Task: estimate the r2SCAN result for the (11-20) surface of TaNb2VC2 (P3m1) (9.2 Å film).
Answer: WF 3.39 eV

Task: estimate the r2SCAN+D3(BJ) result for a neutral At vacancy (site 3 of 4) in CdAt3 (C2) (32-atom cell).
Answer: total spin magnetic moment of the cell 1 Bohr magnetons and maximum site-projected spin moment 0.152 Bohr magnetons

Task: estimate the PBEsol result for the (110) surface of Ti5CrRh4 (P4/mmm) (8.4 Å film).
Answer: net spin moment 0.14 μB per atom

Q: What does r2SCAN give for a (001)-oriented tetragonal Nb4O5 surface (P42/nmc, tetragonal) (4.8 Å thick film)?
A: The computed band-gap energy is 0.00 eV.

Q: What does r2SCAN give for a (101)-oriented tetragonal Co5BSi2 surface (I4/mcm, tetragonal) (9.6 Å thick film)?
A: The mean nearest-neighbour distance is 2.142 angstrom, the z_max − z_min of the slab's atomic positions is 8.561 angstrom and the closest atom–atom distance is 1.947 angstrom.

Q: What does PBEsol give for a (110)-oriented tetragonal Hf5In surface (P4/mmm, tetragonal) (6.6 Å thick film)?
A: The surface formation energy is 1.71 J/m².

Q: What does r2SCAN give for a Nb(Sc) center in cubic ScIrCoGa (F-43m, cubic) (substitution level 1/8)?
A: The electronic density of states near the Fermi level (within about 0.4 eV) is 0.388 states/eV per atom, the spin polarisation of the electronic states near the Fermi level is 19.97 %, the total spin magnetic moment of the cell is 3.448 Bohr magnetons and the maximum site-projected spin moment is 1.023 Bohr magnetons.

Q: What does PET-OMAD-S (machine-learned potential) give for a (10-10)-oriented hexagonal CaCu2Al surface (P63/mmc, hexagonal) (7.3 Å thick film)?
A: The surface formation energy is 1.31 J/m².

Q: What does HSE06+D3(BJ) give for a sheet of LaI3 (Cmcm) (2 layers)?
A: The IP is 6.57 eV.

Q: What does PBEsol+D3 give for a Sn(P) center (site 1 of 5) in trigonal Ga5AlP5As (P3m1, trigonal) (substitution level 1/15) (remark: doubtful: it includes the strain energy of another functional's geometry)?
A: The substitution energy is 1.79 eV.

Q: What does optB86b-vdW give for monoclinic MgCdZnSe3 (Cm, monoclinic)?
A: The computed largest energy gap near the Fermi level is 1.299 eV and the computed energy gap between occupied and unoccupied states is 1.299 eV.

Task: estimate the r2SCAN result for monoclinic Rh3CoRu4 (P2/m, monoclinic).
Answer: atomic volume 13.4 Å³ per atom

Task: estimate the r2SCAN result for a Ga(Al) center (8-fold site) in rhombohedral TiIr2RhAl4 (R-3m, rhombohedral) (substitution level 1/16) (remark: not the ground state).
Answer: substitution energy 0.59 eV

Q: What does r2SCAN+D4 give for a (100)-oriented tetragonal B5N4P surface (I-4, tetragonal) (9.0 Å thick film)?
A: The CBM depth below vacuum is 3.57 eV.

Task: estimate the AM05 result for a neutral Bi vacancy in LiBaBi (P4/nmm) (24-atom cell) (remark: doubtful).
Answer: total spin magnetic moment of the cell 0.003 Bohr magnetons and maximum site-projected spin moment 0.000 Bohr magnetons

Task: estimate the r2SCAN result for Ru2Al11Pb (P1) (middle pair).
Answer: minimum distance between the two lead atoms 3.498 angstrom

Task: estimate the PBEsol result for calcite-type ScBO3 (R-3c, rhombohedral).
Answer: atomic volume 9.9 Å³ per atom
Measurements on ScBO3 (R-3c) find a volume of 9.93 Å³/atom (diffraction).

Q: What does PBEsol give for a (010)-oriented monoclinic CsMgTlTe2 surface (C2/m, monoclinic) (4.7 Å thick film)?
A: The mean nearest-neighbour distance is 2.981 angstrom, the z_max − z_min of the slab's atomic positions is 3.406 angstrom and the closest atom–atom distance is 2.691 angstrom.

Q: What does HSE06 give for a (110) film of ordered Sr1.5Ca0.5Zn (thickness ≈ 8 Å)?
A: The computed band-gap energy is 0.00 eV.

Q: What does PBEsol give for a Re(Pt) center in A15 Cr3Pt (doped with 12.5% rhenium)?
A: The electronic density of states near the Fermi level (within about 0.4 eV) is 1.296 states/eV per atom.

Q: What does HSE06 give for a (11-20)-oriented trigonal LiBaInCl6 surface (P312, trigonal) (9.9 Å thick film)?
A: The CBM depth below vacuum is 3.63 eV.

Task: estimate the r2SCAN result for the (11-20) surface of RbBS2 (R-3c) (7.9 Å film).
Answer: IP 4.17 eV

Task: estimate the PBEsol result for a V(Al) (q = 0) center (next to 4 Al, 9 Co and 1 Cu) in tetragonal Co3CuAl2 (P4mm, tetragonal) (24-atom supercell, referenced to the pure elements).
Answer: ΔEf 3.30 eV

Task: estimate the r2SCAN result for C substituting for N (site 2 of 2) in Ga7N2P3As2 (P1) (1 in 4).
Answer: a-axis length 3.630 angstrom, unit-cell parameter b 6.450 angstrom, length of lattice vector c 11.24 angstrom, average distance from the impurity site to the 4 nearest atoms 2.013 angstrom and volumetric strain based on volume per atom 0.078 %